Q: What does PBEsol give for PdRu (P4/mmm) (remark: doubtful: it includes the strain energy of another functional's geometry)?
A: The formation energy is 0.3 eV per atom.

Experimentally, Si0.75Ge0.25 (diamond-type random alloy, Fd-3m) has a highest zone-centre phonon of 502 cm⁻¹ (film, 300 K, Raman scattering).
Q: What does SevenNet-0 (machine-learned potential) give for GeSi3 (Imm2) (+1.5% biaxial strain in the (010) plane, other dimensions held) (remark: without LO-TO splitting)?
A: The highest zone-center phonon frequency is 386 cm⁻¹.

Q: What does LDA give for S3Se5Zr4 (P3m1)?
A: The formation energy is -1.4 eV per atom.

Task: estimate the r²SCAN result for Cd3SSeTe (Imm2).
Answer: density 5.373 g/cm³, mean distance to the nearest neighbour 2.647 Å, lattice constant a 4.397 Å, lattice constant b 4.398 Å, lattice constant c 18.41 Å and mean distance from the Cd site to its 4 nearest neighbours 2.684 Å

Task: estimate the PBE result for PtSi (P213) (on the lattice of CoSi).
Answer: mean distance to the nearest neighbour 2.272 Å and mean distance from the Pt site to its 13 nearest neighbours 2.560 Å

Q: What does r2SCANh give for Ba4O12Sn2TiZr (I4/mmm) ((100) plane strained biaxially by +2%, remaining dimensions unchanged)?
A: The calculated smallest direct gap is 3.155 eV.

Q: What does PBEsol give for AuKNa4Sb2 (R-3m)?
A: The formation energy is -0.4 eV per atom.

Q: What does MACE-MPA-0 (machine-learned potential) give for CaNd2FeO6 (R-3)?
A: The lowest optical phonon at the zone centre (negative if imaginary) is 112.5 cm⁻¹.

Task: estimate the MACE-MPA-0 (machine-learned potential) result for InGaAl2Se6 (Cm).
Answer: volume 27 Å³ per atom

Q: What does PBE+U give for Al10Ga2Gd3 (Imm2)?
A: The formation energy is -0.2 eV per atom.

Q: What does rev-vdW-DF2 give for Se3TaTeW (P3m1)?
A: The density of states within about 0.2 eV of the Fermi level is 0.607 states/eV per atom.

Task: estimate the PBE result for Ge2RbRu2 (Fddd) (remark: doubtful).
Answer: density of states within about 0.2 eV of the Fermi level 0.500 states/eV per atom

Q: What does PET-OMat-S (machine-learned potential) give for Al2AsP (R3m)?
A: The shear modulus (Hill average) is 42.65 GPa, the Young's modulus (Hill average) is 107.3 GPa, the elastic constant C11 is 138.2 GPa, the elastic constant C12 is 45.31 GPa, the elastic constant C13 is 37.16 GPa and the elastic constant C33 is 147.5 GPa.

When HfN (Fm-3m) is measured, the volume is 11.53 Å³/atom (diffraction).
Q: What does MACE-MPA-0 (machine-learned potential) give for hafnium mononitride (P63/mmc)?
A: The volume is 12 Å³ per atom.

Task: estimate the PBE result for CoLaMn (Imma).
Answer: lattice constant a 5.400 Å, lattice constant b 5.433 Å, lattice constant c 7.096 Å, density 8.064 g/cm³, mean distance to the nearest neighbour 2.715 Å and shortest distance from La to its first shell of neighbours 2.924 Å

Q: What does LDA give for Co3MoRh3Ti (P4mm) (biaxially strained by -0.8% in the (001) plane)?
A: The density of states within about 0.2 eV of the Fermi level is 0.799 states/eV per atom.

Q: What does optB88-vdW give for B2Cl8Mg (P-3m1)?
A: The mean electron effective mass is 0.75 electron masses.

Task: estimate the GFN1-xTB (tight binding) result for As2In5P3 (R3m) (under 1.5 GPa).
Answer: volume 26 Å³ per atom

Task: estimate the WC result for CHf2NZr (R3m).
Answer: density of states within about 0.2 eV of the Fermi level 0.739 states/eV per atom

Q: What does WC give for Al4As5In2P (P3m1) (sheared by +5.4% between the [1-100] and [11-20] axes)?
A: The density of states within about 0.4 eV of the Fermi level is 0.307 states/eV per atom.

Task: estimate the MACE-MPA-0+D3(BJ) (machine-learned potential) result for aluminum thiophosphate (I222) (biaxially strained by +0.8% in the (001) plane) (remark: doubtful: it relaxed to a cell whose proportions differ from the given one's by over 8%).
Answer: energy relative to the unstrained cell 0.598 meV/atom and mean in-plane stress, positive in tension 0.493 GPa

Q: What does HSE06@PBE give for AlGa2LuO6 (R3)?
A: The calculated band gap is 5.1 eV.

Task: estimate the PBE result for GeHf2O8Sn (Immm) ((001) plane strained biaxially by -2.4%, remaining dimensions unchanged).
Answer: mean distance to the nearest neighbour 1.956 Å, shortest distance from Sn to its first shell of neighbours 1.986 Å and longest distance from Sn to its first shell of neighbours 2.092 Å

Task: estimate the PBEsol result for CoPd (P-6m2) (-2.4% strain applied along the [11-20] axis).
Answer: mean transverse strain 0.730 %